DFT results

Ti4Ga2GeC (space group P-3m1) (superlattice with a 1 + 1 repeat) was studied in SevenNet-0 (machine-learned potential), where its cell volume per atom equals 15.2 Å³ per atom.
Within r2SCAN, Rb2AgAuC4 (space group P-4m2) (superlattice with a 2 + 2 repeat) is found to have a cell volume per atom of 26.8 Å³ per atom.
Measurements on InP (F-43m) find a volume of 25.41 Å³/atom (diffraction). WZ indium phosphide was studied in GFN1-xTB (tight binding), where its cell volume per atom equals 26.7 Å³ per atom.
Within MS1, ScAlTe3 (space group Imm2) (superlattice with a 1 + 1 repeat) is found to have a cell volume per atom of 40.7 Å³ per atom.